Simulation summary

Task: estimate the SevenNet-0 (machine-learned potential) result for B₂NP (space group R3m).
Answer: bulk modulus B0 249 GPa

Task: estimate the Stillinger-Weber (force field) result for CdZn3Se2Te2 (space group Pm).
Answer: bulk modulus B0 65 GPa

Measurements on C (Fd-3m) find a bulk modulus of 435 GPa (diamond).
Q: What does DFT (LDA) give for C (space group Fd-3m)?
A: The bulk modulus B0 is 466 GPa.

Q: What does DFT (LDA) give for Al₃PAs₂ (space group Imm2)?
A: The bulk modulus B0 is 80 GPa.

Q: What does MACE-MPA-0 (machine-learned potential) give for CdHgZnTe₃ (space group P3m1)?
A: The bulk modulus B0 is 37 GPa.

Task: estimate the MACE-MPA-0 (machine-learned potential) result for calcium digermanide (space group P3̄m1).
Answer: bulk modulus B0 52 GPa

Q: What does DFT-PBE give for half-Heusler TiNiGe (space group F4̄3m)?
A: The bulk modulus B0 is 145 GPa.

Task: estimate the r²SCAN+D4 result for Cu₂InGaO₄ (space group P2/m).
Answer: bulk modulus B0 157 GPa

Task: estimate the DFT-r2SCAN result for In₂GaN₃ (space group P3m1).
Answer: bulk modulus B0 152 GPa

Task: estimate the DFT-PBEsol result for GaAlSb2 (space group R3m).
Answer: bulk modulus B0 53 GPa

Task: estimate the PET-OMat-S (machine-learned potential) result for ZrRuC (space group P6̄2m).
Answer: bulk modulus B0 229 GPa

When MgO (periclase, Fm-3m) is measured, the bulk modulus is 160.3 GPa.
Q: What does PW91 give for magnesium monoxide (space group Pm3̄n)?
A: The bulk modulus B0 is 85 GPa.

Q: What does MACE-MPA-0 (machine-learned potential) give for InGa₃AlSbAs₄ (space group Cm)?
A: The bulk modulus B0 is 56 GPa.

Task: estimate the PBE+D3 result for HgZn₂Se₃ (space group Immm).
Answer: bulk modulus B0 72 GPa

Task: estimate the EAM (force field) result for PtAu (space group P-6m2).
Answer: bulk modulus B0 165 GPa

Task: estimate the DFT-PBEsol result for Sn2SSe (space group R-3m).
Answer: bulk modulus B0 58 GPa

Experiment gives InN (Fm-3m) a bulk modulus of 170 GPa.
Task: estimate the WC result for B1 indium mononitride.
Answer: bulk modulus B0 167 GPa

Task: estimate the DFT-PBEsol result for Cd₂STe (space group R3m).
Answer: bulk modulus B0 49 GPa

Task: estimate the EAM (force field) result for Fe₂PtPdNi₄ (space group Pmmm).
Answer: bulk modulus B0 167 GPa

Q: What does DFT-PBE give for Al₂Co (space group I4/mmm)?
A: The bulk modulus B0 is 142 GPa.

Task: estimate the Stillinger-Weber (force field) result for CdHgZnSe₃ (space group P3m1).
Answer: bulk modulus B0 57 GPa

Q: What does DFT-PBE give for germanium(IV) selenide (space group I4̄2d)?
A: The bulk modulus B0 is 15 GPa.

When MgSiN2 (Pna21) is measured, the bulk modulus is 184 GPa (powder).
Task: estimate the DFT (LDA) result for magnesium silicon nitride (space group P3m1).
Answer: bulk modulus B0 162 GPa

When SiC (β (cubic), F-43m) is measured, the bulk modulus is 224 GPa.
Q: What does DFT-PBE give for SiC (space group P-6m2)?
A: The bulk modulus B0 is 192 GPa.